Calculated properties

GGA-PBE run on VHfS₂Se₂, freestanding sheet finished: net spin moment = 0.2 μ_B/atom
GFN1-xTB (tight binding) run on GeSi₆C₇ (I-4m2) finished: hole effective mass (harmonic mean over directions) = 0.699 mₑ
GGA-PBE run on Cu₃In₂AlO₆ (C2/m), +4.5% [001] uniaxial strain (remark: doubtful) finished: hole effective mass (harmonic mean over directions) = 1.849 mₑ
PBE+D3(BJ) run on KAuO₂ (Cmcm) finished: calculated smallest direct gap = 1.990 eV
r²SCAN run on V₂WTa (Fm-3m) finished: volume = 15 Å^3/atom
B3LYP run on ZnSnO3 (R32) finished: calculated smallest direct gap = 3.325 eV [experiment: ZnSnO3 (R-3): optical gap = 3.7 eV (at an unstated temperature, by optical absorption)]
GGA-PBE run on ordered Sc₀.₅In₀.₅N (P4/mmm) finished: formation energy from the elements = -0.7 eV atom⁻¹
PBE+SOC run on Ca₂Sn (P6₃/mmc) finished: calculated E_gap = 0.0 eV [experiment: Ca2Sn (Pnma): band gap = 0.9 eV (298 K)]
SevenNet-0 (machine-learned potential) run on HfTiSO (P3m1), lattice parameters set to HfZrSO values finished: lowest Γ-point phonon frequency excluding acoustic modes (imaginary reported as negative) = 65.59 cm^-1
GGA-PBE run on Co2FeSi (Fm-3m) finished: lowest Γ-point phonon frequency excluding acoustic modes (imaginary reported as negative) = 251.8 cm^-1
DFT-LDA run on ZrSSe (P3m1) (remark: doubtful: the gap is so narrow that the bands may be inverted) finished: m_e* = 0.45 mₑ
GGA-PBEsol run on tetragonal ZrO₂, +1.5% biaxial strain in (110), no Poisson relaxation finished: calculated smallest direct gap = 4.051 eV [experiment: ZrO2 (tetragonal, P42/nmc): smallest direct gap = 5.87 eV (film, nanostructure, 5 nm layers in Al2O3 nanolaminate, Al2O3 absorption subtracted, optical transmission and reflection)]
GGA-PBE run on NaSi (C2/c), (001) in-plane biaxial strain of +2.4% finished: hole effective mass (harmonic mean over directions) = 0.794 mₑ
PET-OMAD-S (machine-learned potential) run on HfTiSiGe (Pm) finished: volume = 16 Å^3/atom
GGA-PBE run on Rb₂NaBiCl₆ (P4/mmm), lattice parameters set to Rb₂AgBiCl₆ values finished: calculated E_gap = 1.6 eV
GGA-PBEsol run on CoAl₂ (P-3m1) (remark: without LO-TO splitting) finished: highest Γ-point phonon frequency = 349 cm^-1
DFT-LDA run on Ag₆InSn (Pmm2), (100) in-plane biaxial strain of +1% finished: average DOS within approximately ±0.2 eV of the Fermi level = 0.309 states/eV per atom, strain energy = 1.743 meV/atom, direction-averaged in-plane stress σ_ip (positive for tension) = 1.497 GPa
DFT-LDA run on TaVO₅ (Pm), pressure: 6 GPa finished: distance from oxygen to the furthest atom in its first coordination sphere = 2.050 Å, volume change = -6.280 %
revPBE run on β-FeB (Pnma) finished: net spin moment = 0.6 μ_B/atom [experiment: saturation moment per atom = 0.56 μB (FeB type, bulk magnetic measurements)]
TPSS run on LuYZrTa (Pmm2), pressure: 2 GPa finished: average DOS within approximately ±0.2 eV of the Fermi level = 1.002 states/eV per atom, average v_F = 2.482 10⁵ m/s
GGA-PBEsol run on Zr₃O (P6₃22), (10-10) in-plane biaxial strain of +1% finished: calculated E_gap = 0.0 eV
SevenNet-l3i5 (machine-learned potential) run on Li2ClBr (P3m1) finished: lowest Γ-point phonon frequency excluding acoustic modes (imaginary reported as negative) = 61.16 cm^-1
MEAM (force field) run on Fe7Co (P2/m) finished: volume = 12 Å^3/atom
rev-vdW-DF2 run on Ga₄P₃ (R-3m) (remark: doubtful) finished: average DOS within approximately ±0.2 eV of the Fermi level = 0.313 states/eV per atom